Calculated properties

compound  symmetry  case  lab value  theory  result
ScZrCoZn  P4mm  +1.5% shear strain between [001] and [100]  -  WC  calculated energy gap 0.0 eV
AlLuO₆Sc₂  R3̄  -  -  HSE06 hybrid DFT  calculated minimum direct band gap 6.359 eV
Ga₂Pt₃Sr  P6/mmm  -  -  MS1  volume 18 A^3/atom
Ga2AlN3  P3m1  +1.5% uniaxial strain along [0001]  Ga2AlN3 (alloy, P63mc): band gap 4.09 eV (film, photoluminescence peak)  r2SCAN meta-GGA  calculated minimum direct band gap 2.652 eV